Computed values

Compound	Space group	System	Theory	Remark	Result	measured
Cd4PdSr	Cmcm	neutral Cd-site vacancy, cadmium-rich environment	r2SCAN	-	defect formation energy 0.8 eV	-
AgSO2AsF6	P21/c	-	r2SCAN	-	formation enthalpy -1.8 eV per atom	-
Fe2VSe3	Cmcm	(113) surface, slab: large	r2SCAN	-	DFT-r2SCAN adsorption energy of atomic hydrogen 0.03 eV	-
SnZn15O16	Cm	spin-paired calculation	B3LYP	-	formation enthalpy -1.6 eV per atom	-
SnCuSc	P63mc	-	r2SCAN+rVV10	-	cell volume per atom 19 Å^3/atom	-
MnLiI3	C2/m	-	r2SCAN+rVV10	-	magnetic moment 0.0 μB per atom	-
(011) ScNi4Bi3O12 surface	P1	-	r2SCAN+U+rVV10	may be polar	surface energy σ 1.2 J m⁻²	-
Ba4PtO6	R-3c	-	HSE06	-	formation enthalpy -2.2 eV per atom	-
Mg2Sc3CrS8	R-3m	-	r2SCAN	with most of the surface rearranged	elongation of the equilibrium crystal shape 1.01; Wulff shape flatness 1; Wulff-shape surface energy Σγ_hkl A_hkl/ΣA_hkl 0.67 J m⁻²; formation energy of a 5-nanometer particle -1.715 eV per atom	-
Sn3MnCd4Ag8Se12S4	Cm	-	r2SCANh	-	formation enthalpy -0.4 eV per atom	-
V3Zr2Si4	Pnma	-	r2SCAN	-	bulk elastic modulus 176 GPa	-
Ta2Mn3Ir	R-3m	(10-11) surface	r2SCAN	-	surface energy σ 2.5 J m⁻²	-
Ca2Nb2O7	P21	P on O's site	the study of a defect (r2SCAN, along one configuration coordinate)	-	defect emission linewidth (FWHM) at T = 300 K 0.62 eV; total Huang-Rhys (HR) factor of the defect centre 14.3	-
SnCd7Hg8O16	C2/m	-	HSE06	-	formation enthalpy -0.7 eV per atom	-
mu-Ni6Ta7	-	-	r2SCAN	-	cell volume per atom 14 Å^3/atom	-
(10-1) Hg4BiS2Cl5 surface	P21	-	r2SCAN+rVV10	about 0.4 eV more on a face of like energy	E_vac − E_CBM (semilocal DFT) 4.02 eV; semi-local DFT ionization potential (IP) 6.79 eV	-
SnAg2Cl6	R-3	-	r2SCAN+rVV10	-	formation enthalpy -1.0 eV per atom	-
Mg3Ag6Ga	P4mm	-	r2SCAN	-	cell volume per atom 18 Å^3/atom	-
BaFe2P2O8	P21/c	-	r2SCAN+U	-	magnetic moment 0.0 μB per atom	-
GaPt	P4/mmm	-	r2SCAN	-	cell volume per atom 15 Å^3/atom	-
(111) PtSe surface	P42/m	-	r2SCAN+rVV10	-	surface energy σ 1.2 J m⁻²	-
(0001) Ir2SrO6 surface	P-31m	-	r2SCAN	-	surface energy σ 0.9 J m⁻²	-
Zr3HfN2	P-3m1	-	r2SCAN+rVV10	-	cell volume per atom 16 Å^3/atom	-
ThGeO4	I41/a	(001) surface	r2SCAN+rVV10	-	E_vac − E_CBM (semilocal DFT) 2.51 eV; semi-local DFT ionization potential (IP) 7.41 eV	-
Hf3Fe8Sn	R3m	-	r2SCAN	-	formation enthalpy -0.2 eV per atom	-
K2Ge2O5	Cc	-	r2SCAN+rVV10	-	magnetic moment 0.0 μB per atom	-
Al3Hf2C4	P63/mmc	-	PBEsol	-	magnetic moment 0.0 μB per atom	-
double perovskite MoZnBa2O6	-	-	r2SCAN	-	formation enthalpy -2.6 eV per atom	-
(102) CuBaSeF surface	P4/nmm	-	r2SCAN	-	surface energy σ 0.4 J m⁻²	-
HfTe3	P21/m	-	rev-vdW-DF2	-	magnetic moment 0.0 μB per atom	-
Al2SrO4	P21	-	r2SCAN	-	cell volume per atom 14 Å^3/atom	volume 13.71 Å³/atom (diffraction)
Sb3AsS6	Pmc21	-	r2SCAN	-	density ρ 4.14 g/cm³; energy above the convex hull of competing phases 24 meV per atom; cohesive energy per atom 3.07 eV per atom	-